* NaAgF2 (C2/m), (100) surface, 5.4 Å film: DFT (r2SCAN) surface formation energy 0.26 J/m²
* SbSe2 (C2/m), two-dimensional crystal, 1 ML: DFT (LDA) ionization potential (IP) 5.08 eV
* CdS (P4_2/mnm): DFT (PBEsol) E_form -0.61 eV/atom [measured: CdS (α, wurtzite, P63mc): formation enthalpy = -34.5 kcal/mol, or -0.748 eV/atom (298 K)]
* Zr4NiS8 (C2/m), (1 0 0) surface, 4.2 Å slab: PET-OMat-S (machine-learned potential) surface formation energy 0.94 J/m²
* CsCl-type SmTl: DFT (PBEsol) lattice parameter a 3.875 Å [measured: a = 3.83 Å (diffraction)]
* MgNiSi (P4/nmm), (1 0 0) surface, 9.6 Å slab: DFT (PBEsol) electron work function 4.35 eV
* Ba4Ta2O9 (P6_3/m), H_O (5-fold site), site fraction 1/18: r²SCAN+D3(BJ)-ATM substitutional energy 5.49 eV
* CrGe (P6/mmm): DFT (r2SCAN) average volume per atom 14.9 Å³ per atom